DFT results

With DFT (PBE), we obtain for As1 Ga2 P1 (space group P21/m) a lattice parameter along the a axis of 8.024 angstrom, a lattice parameter b of 3.978 angstrom, a unit-cell edge length c of 11.28 angstrom, a D_calc of 4.525 g cm⁻³, a mean nearest-neighbour distance of 2.392 angstrom and a conventional unit-cell parameter β of 90.65 °.

Calculations on AuCu3-type ThSn3 (-2% biaxial strain in the (001) plane) with r2SCAN meta-GGA yield an average volume per atom of 26.5 Å³ per atom. When unstrained ThSn3 (Pm-3m) is measured, the volume is 26.31 Å³/atom (diffraction).

With AM05, we obtain for cubic perovskite BaZrO3 (+3% biaxial strain in the (001) plane) a strain energy per atom of 25.99 meV per atom and an avg. in-plane stress (+ = tension) of 8.945 GPa.

With PET-MAD-S 1.6 (machine-learned potential), we obtain for F3 Hg1 Pb1 (space group R3c) (remark: without LO-TO splitting) a highest phonon wavenumber at q = 0 (without LO–TO splitting) of 325 cm⁻¹.

With revPBE, we obtain for CdO (space group F-43m) an average volume per atom of 17.5 Å³ per atom. In the lab, CdO (Fm-3m) shows a volume of 12.94 Å³/atom (diffraction).

With revTPSS, we obtain for Al3 Ru2 Ti3 (space group Pmm2) a net magnetization of 0.08 μB per atom.

Calculations on AlBN2 (space group P3m1) (-3.6% biaxial strain in the (0001) plane) with DFT (PBE) yield a (0001) out-of-plane strain of 1.194 %.

Calculations on C2 Si1 Ti1 (space group P3m1) (-2.4% biaxial strain in the (0001) plane) with DFT-LDA (remark: doubtful) yield an effective mass of electrons of 0.35 m_0.

With DFT (PBE), we obtain for L11 PtCo a net magnetization of 1.05 μB per atom. In the lab, PtCo (tetragonal, P4/mmm) shows a saturation moment per atom of 1.18 μB.

Calculations on Cd1 Hg1 S1 Se1 (space group P3m1) (-1% biaxial strain in the (0001) plane) with DFT-LDA yield a (0001) out-of-plane strain of 0.973 %.

Calculations on a nanosheet of Bi2 Te3 with DFT (PBEsol) yield an E_f of -0.19 eV atom⁻¹.

Calculations on Cd1 Se1 Te1 Zn1 (space group Pmm2) (+2% uniaxial strain along [010], other dimensions held) with PET-OMat-S (machine-learned potential) yield a strain energy per atom of 2.659 meV per atom and a stress along the uniaxial loading direction (positive for tension) of 1.407 GPa.

Calculations on Si2 Ti1 W1 (space group Imm2) (+1% uniaxial strain along [001], other dimensions held) with DFT (PBE) yield a mean density of states in a window of roughly ±0.2 eV centred on EF of 0.368 states/eV per atom and a mean magnitude of the group velocity on the Fermi surface of 5.119 10⁵ m/s.

With HSE06 hybrid DFT, we obtain for I3 Pb1 Tl1 (space group Pm-3m) (at 6 GPa) a calculated smallest valence-to-conduction band gap at the same k-point of 1.029 eV. Measurements on I3 Pb1 Tl1 (Cmcm) at ambient pressure find a band gap of 2.3 eV.

With PBE+D3(BJ), we obtain for 1T'-TaTe2 (space group C2/m) (-3% uniaxial strain along [100]) a first-shell Ta bond distance (max.) of 2.890 angstrom and a mean strain normal to the load axis of 0.715 %.

With r2SCAN meta-GGA, we obtain for Ge1 Ru5 Si2 (space group P2/m) (remark: doubtful: it includes the strain energy of another functional's geometry) an E_f of -0.34 eV atom⁻¹.

Calculations on AlAsO4 (space group I-4) with PBE+D3 yield a calculated electronic band gap of 4.48 eV.

Calculations on Cd1 Cl2 (space group P-3m1) with DFT (PBE) yield a calculated smallest valence-to-conduction band gap at the same k-point of 3.655 eV. As measured, Cd1 Cl2 (R-3m) has a band gap of 6.4 eV (single crystal, near-normal-incidence reflectance).

Calculations on Bi2 Mn3 Zr3 (space group R32) (no spin) with AM05 yield a mean density of states in a window of roughly ±0.4 eV centred on EF of 1.182 states/eV per atom.

Calculations on K2NiF4-type Sr2SnO4 (space group I4/mmm) with PET-MAD-S 1.6 (machine-learned potential) yield an average volume per atom of 14.9 Å³ per atom.

With DFT (PBEsol), we obtain for InPS4 (space group I-4) (+1.5% biaxial strain in the (100) plane) a minimum optical phonon frequency ω_min at the Γ point (imaginary modes negative) of 75.42 cm⁻¹, a mean clamped-ion dielectric constant of 5.861 and a direction-averaged n(0) of 2.421. Experimentally, unstrained InPS4 (I-4) has a refractive index of 2.3963 (at 546 nm, in the basal plane).

Calculations on Mg1 O1 (space group P42/mnm) with HSE06@PBE yield a calculated electronic band gap of 5.22 eV. Experiment gives Mg1 O1 (rock-salt, Fm-3m) a band gap of 7.8 eV (approximate).

With DFT (PBE), we obtain for BaSrTi2O6 (space group P4/mmm) (remark: doubtful) an E_f of -3.14 eV atom⁻¹.

With DFT (PBEsol), we obtain for a nanosheet of S1 Sn1 (-1.5% biaxial strain in its plane) a calculated smallest valence-to-conduction band gap at the same k-point of 1.164 eV.